Computed values

r2SCAN predicts that Mo9NiSi6 [I-42m, No. 121] has a volume of 14 Å³ per atom.
In experiments on La4O4Se3 (Amm2), the volume is 21.02 Å³/atom (298 K, diffraction). r2SCAN gives La4O4Se3 [Amm2] a volume of 21 Å³ per atom.